Computed values

With r²SCAN, we obtain for the CaCu4Si3(112) surface [P4/mmm, No. 123] a γ_surf of 1.17 J/m².
Calculations on BiTeSe3 [P21/m, No. 11] with r2SCAN+rVV10 yield an intermediate-to-maximum principal plasma frequency ratio of 0.58, a total solar absorptance of a smooth, flat surface of 50 %, a visible light transmission (VLT) at 200 nm film thickness of 0.00 %, a plasmonic FOM (−Re ε/Im ε) at 555 nm of 0.00, a 555 nm reflectivity of 49 % and a ΔR between polarizations at 555 nm of 22 points.
Calculations on the hexachlorobenzene(201) surface [P21/c, No. 14] with r2SCAN+rVV10 yield a γ_surf of 0.13 J/m².
In experiments on CaSnN2 (R-3m), the band gap is 2.3 eV (UV-vis diffuse reflectance). With r2SCAN+rVV10, we obtain for CaSnN2 [I-42d] a theoretical minimum direct band gap of 1.68 eV.
With HSE, we obtain for Zn3Ge2Te5 [R3m, No. 160] a theoretical minimum direct band gap of 1.60 eV and a theoretical fundamental gap including spin–orbit effects of 1.36 eV.
With r²SCAN, we obtain for MnPt2Be2 [Immm, No. 71] a maximum on-site magnetic moment of 4.07 μ_B, a Js of 0.00 T, a spin polarization ratio at the Fermi energy (absolute value) of 0.00 % and an energy of the lowest non-ferromagnetic order relative to the ferromagnetic state of -92 meV per magnetic atom.
With r²SCAN, we obtain for the Mn3N(20-21) surface [P6322, No. 182] a γ_surf of 1.63 J/m².
With phonons alone in r2SCAN, at 300 K, we obtain for ordered CuSe0.5S0.5 [P-4m2, No. 115] (spin-orbit: if heavy) a ρph(300 K) from r2SCAN with any SOC correction of 22.26 uOhm cm and an electronic mean free path ℓ at T = 300 K from r²SCAN, with any spin–orbit coupling correction included of 5.1 nm.
Calculations on Ac2CuO4 [P4/nmm] with r2SCAN+U yield a ΔEf of -2.88 eV/atom.
With r²SCAN, we obtain for vanadium dioxyfluoride [P63/m, No. 176] a total magnetic moment per atom of 0.00 μ_B/atom.
Calculations on Mn2OsN [P-6m2, No. 187] with r²SCAN yield a total magnetic moment per atom of 0.00 μ_B/atom.
Calculations on Pb2SnO6 [Pnnm, No. 58] with HSE yield a ΔEf of -1.05 eV/atom.
With r²SCAN, we obtain for Sr2Pb [Pnma, No. 62] a ΔEf of -0.69 eV/atom.
Calculations on SrPb3Cu8O8 [P-1, No. 2] with r2SCAN+U yield a calculated density of 7.35 g/cm^3 and a decomposition energy ΔEd (compound minus competing phases) of 12 meV per atom.
Calculations on Cs8HgTl4In6 [R3c, No. 161] with r2SCAN+rVV10 yield a bulk modulus of 12 GPa.
With HSEsol, of the electrons alone, at long wavelengths, we obtain for CsCuZnTiSe4 [Pc] a refraction index of 2.133 and a n_max − n_min of 0.450.
With r²SCAN, we obtain for CaTi2O2N2 [R-3m, No. 166] a calculated density of 3.76 g/cm^3, a decomposition energy ΔEd (compound minus competing phases) of 34 meV per atom and a crystal binding energy relative to isolated atoms of 6.32 eV/atom.
Calculations on Ti8C3N5 [R-3m, No. 166] with r²SCAN yield a ΔEf of -1.62 eV/atom.
Calculations on CuGe2Si4As3 [Imm2] with HSE yield a ΔEf of -0.05 eV/atom.
With Meep, on r2SCAN with the gap of HSE06, we obtain for Ti2CoRu2IrAl2 [R3m] a polarization contrast ratio of the wire grid at a wavelength of 365 nm of 51.9 dB and a transmittance of the wire-grid polarizer at 365 nm of 53 %.
When InTe (Fm-3m) is measured, the volume is 29.22 Å³/atom (diffraction). Calculations on indium monotelluride [R3m, No. 160] with r2SCAN+rVV10 yield an atomic volume of 35.8 A^3/atom.
Calculations on the La2BiO2(310) surface [Cmce, No. 64] with r2SCAN+rVV10 yield a γ_surf of 0.97 J/m².
Calculations on K7CaSc(CN2)6 [R3m, No. 160] with r²SCAN yield a total magnetic moment per atom of 0.00 μ_B/atom.
Calculations on CdBe5Se6 [P31m] with HSE yield a theoretical band gap of 3.87 eV.